Q: What does HSE give for tetragonal BaCuAsF (space group P4/nmm)?
A: The computed E_gap is 0.00 eV.

Q: What does r2SCAN+SOC give for Sc4GeTe3 (space group Pm-3m)?
A: The computed E_gap is 0.00 eV.

Q: What does LAK give for Cu3In2Bi (space group Amm2) (at 10 GPa)?
A: The computed E_gap is 0.00 eV.

Q: What does QSGW give for cubic KYHfTiO6 (space group F-43m)?
A: The computed E_gap is 4.88 eV.

Task: estimate the HSE result for Mn2NbVO8 (space group P2/m).
Answer: computed E_gap 0.00 eV

Q: What does GGA-PBEsol give for orthorhombic TaWMo4CuIr (space group Pmm2) ((010) plane strained biaxially by +2%)?
A: The computed E_gap is 0.00 eV.

Task: estimate the HSE result for rhombohedral Sc4Ir2Tl (space group R-3m).
Answer: computed E_gap 0.00 eV

Q: What does LDA give for tetragonal Pb2CdSnS4 (space group P4mm) ((001) plane strained biaxially by +1%)?
A: The computed E_gap is 0.00 eV.

Task: estimate the PBEsol+U result for tetragonal LaCrCl2F4 (space group I4/mmm) (non-spin-polarized).
Answer: computed E_gap 0.00 eV

Task: estimate the HSE12s result for tetragonal AuHg4 (space group I4/mmm).
Answer: computed E_gap 0.00 eV

Task: estimate the HSEsol result for tetragonal Ru3CoNiGa5 (space group P4mm) (at a pressure of 8 GPa).
Answer: computed E_gap 0.00 eV

Q: What does optB86b-vdW give for rhombohedral Mo3Se4 (space group R-3m) (remark: not the ground state)?
A: The computed E_gap is 0.00 eV.
In experiments on Mo3Se4 (Chevrel phase, R-3), the band gap is 0 eV (a metal, no gap).

Task: estimate the HSE06+D3 result for monoclinic HfS3 (space group P21/m) (uniaxially strained by +1% along [010]).
Answer: computed E_gap 1.99 eV
As measured, unstrained HfS3 (ZrSe3 type, P21/m) has an optical gap of 1.95 eV (diffuse reflectance spectroscopy).

Task: estimate the HSE result for r-BN (space group R3m).
Answer: computed E_gap 5.40 eV
When BN (R3m) is measured, the optical gap is 5.95 eV (3-layer polytype, 8 K, micro-photoluminescence).

Task: estimate the HSE result for Ti3VAl2N2 (space group P-3m1).
Answer: computed E_gap 0.00 eV

Task: estimate the HSE result for monoclinic ThSnS3 (space group P21/m).
Answer: computed E_gap 1.62 eV